DFT results

WC run on MoCoSi (Amm2), +1% uniaxial strain along [001] finished: density of states within about 0.4 eV of the Fermi energy = 0.685 states/eV per atom
r²SCAN run on Ti3MoSi2C6 (C2, #5), +1% biaxial strain in the (001) plane finished: density of states within about 0.4 eV of the Fermi energy = 0.442 states/eV per atom, E_strain = 1.728 meV per atom, average in-plane stress (tensile positive) = 2.205 GPa
PBEsol run on Ti7NiSi8 (Cm, #8), +1.6% biaxial strain in the (100) plane finished: density of states within about 0.4 eV of the Fermi energy = 0.523 states/eV per atom, E_strain = 5.736 meV per atom, average in-plane stress (tensile positive) = 4.125 GPa
PBEsol run on MnB2 (P6/mmm, #191), +1.6% biaxial strain in the (0001) plane, other dimensions held finished: density of states within about 0.4 eV of the Fermi energy = 0.251 states/eV per atom, maximum site-projected spin moment = 2.194 μB, E_strain = 8.513 meV per atom, average in-plane stress (tensile positive) = 11.09 GPa [experiment: unstrained MnB2 (P6/mmm): ordered moment 2.6 μB (for Mn, 77 K)]
PBE run on HfZrTiN3 (C2/m, #12), +1% biaxial strain in the (001) plane, other dimensions held finished: density of states within about 0.4 eV of the Fermi energy = 0.328 states/eV per atom
PW91 run on MgHgTe10 (C2/m, #12) finished: density of states within about 0.4 eV of the Fermi energy = 0.323 states/eV per atom
PBEsol run on PbSiCSn (Cm), at 1 GPa finished: density of states within about 0.4 eV of the Fermi energy = 0.331 states/eV per atom
r2SCAN+D3(BJ) run on IrO2 (Pa-3, #205) finished: density of states within about 0.4 eV of the Fermi energy = 0.612 states/eV per atom, total energy with respect to the rutile-type structure = 75.51 meV per atom
r²SCAN run on Mo3ReS8 (P-6m2, #187) finished: density of states within about 0.4 eV of the Fermi energy = 0.256 states/eV per atom
GFN1-xTB (tight binding) run on GeSi7C7Sn (P3m1, #156), +1% uniaxial strain along [0001], other dimensions held finished: density of states within about 0.4 eV of the Fermi energy = 0.058 states/eV per atom, E_strain = 1.454 meV per atom, uniaxial stress σ (positive in tension) = 3.567 GPa
r²SCAN run on Ta4Co6RhCu (Cm), at 4.5 GPa finished: density of states within about 0.4 eV of the Fermi energy = 1.068 states/eV per atom, electron spin polarization in an energy window around EF = -9.20 %, maximum site-projected spin moment = 1.601 μB
PBEsol run on NaMg14Nb (P-6m2), +3% biaxial strain in the (11-20) plane, other dimensions held finished: density of states within about 0.4 eV of the Fermi energy = 0.570 states/eV per atom, average in-plane stress (tensile positive) = 2.386 GPa
r²SCAN run on In3Cu5O4 (Cm, #8), at 4.5 GPa (remark: doubtful) finished: density of states within about 0.4 eV of the Fermi energy = 0.169 states/eV per atom
RPBE run on PtNiSi2 (Pmc2_1, #26), +2.4% biaxial strain in the (010) plane (remark: doubtful: the average over energy may be far from the value at the Fermi level itself, and can even change the other way) finished: density of states within about 0.4 eV of the Fermi energy = 0.278 states/eV per atom
r²SCAN run on RuPtNi4Si6 (I-42m) finished: density of states within about 0.4 eV of the Fermi energy = 0.451 states/eV per atom
PBE run on W3MoSi8 (C2/m, #12), +1.5% uniaxial strain along [010], other dimensions held finished: density of states within about 0.4 eV of the Fermi energy = 0.131 states/eV per atom
r²SCAN run on In3Na5O4 (Pmm2, #25), +0.5% uniaxial strain along [010] (remark: doubtful) finished: density of states within about 0.4 eV of the Fermi energy = 0.117 states/eV per atom
LDA run on Nb4RuAlC2 (P-3m1, #164), +6.75% shear strain between [0001] and [11-20] finished: density of states within about 0.4 eV of the Fermi energy = 0.458 states/eV per atom, E_strain = 16.78 meV per atom, τ = 4.945 GPa
r²SCAN run on Pt2NiAg2Cu7 (Pmmm), -3.6% biaxial strain in the (001) plane finished: density of states within about 0.4 eV of the Fermi energy = 0.414 states/eV per atom
PBE run on ReFePt2 (Pmmm) (remark: not the ground state) finished: density of states within about 0.4 eV of the Fermi energy = 1.041 states/eV per atom, maximum site-projected spin moment = 2.779 μB
PBEsol run on TaNb3Co8 (R3m, #160) finished: density of states within about 0.4 eV of the Fermi energy = 1.482 states/eV per atom
PBEsol run on Co8Si3Ge (Pm, #6), spins ferromagnetic finished: density of states within about 0.4 eV of the Fermi energy = 0.996 states/eV per atom, electron spin polarization in an energy window around EF = -7.29 %, maximum site-projected spin moment = 0.353 μB
optB88-vdW run on Na9Sn4 (Cmcm) finished: density of states within about 0.4 eV of the Fermi energy = 0.284 states/eV per atom
LDA run on AlB5N5P (P3m1, #156) finished: density of states within about 0.4 eV of the Fermi energy = 0.270 states/eV per atom
r²SCAN run on ThFe4Al8 (I4/mmm, #139) finished: density of states within about 0.4 eV of the Fermi energy = 0.499 states/eV per atom, electron spin polarization in an energy window around EF = -36.43 %, maximum site-projected spin moment = 1.913 μB [experiment: ordered moment 1 μB (powder, for Fe, 1.5 K, neutron diffraction)]
LDA run on orthorhombic PdSi finished: density of states within about 0.4 eV of the Fermi energy = 0.259 states/eV per atom
PBEsol run on Lu2Pt8GaSb (R3m, #160) (remark: doubtful: the average over energy may be far from the value at the Fermi level itself, and can even change the other way) finished: density of states within about 0.4 eV of the Fermi energy = 0.435 states/eV per atom
r²SCAN run on V3Sb7 (Im-3m, #229), on the lattice of Mo3Sb7 finished: density of states within about 0.4 eV of the Fermi energy = 0.784 states/eV per atom
PBE run on RuMo3Si8 (Cmmm), -1% uniaxial strain along [010] finished: density of states within about 0.4 eV of the Fermi energy = 0.323 states/eV per atom
AM05 run on CoMgTi4O8 (F-43m) finished: density of states within about 0.4 eV of the Fermi energy = 0.654 states/eV per atom, electron spin polarization in an energy window around EF = -32.47 %, maximum site-projected spin moment = 1.891 μB
revTPSS run on Nb3TaO8 (C222, #21), +2.25% shear strain between [100] and [001] finished: density of states within about 0.4 eV of the Fermi energy = 0.194 states/eV per atom
optB88-vdW run on NbWMo2S8 (P3m1, #156), +2% biaxial strain in the (0001) plane, other dimensions held (remark: doubtful) finished: density of states within about 0.4 eV of the Fermi energy = 0.194 states/eV per atom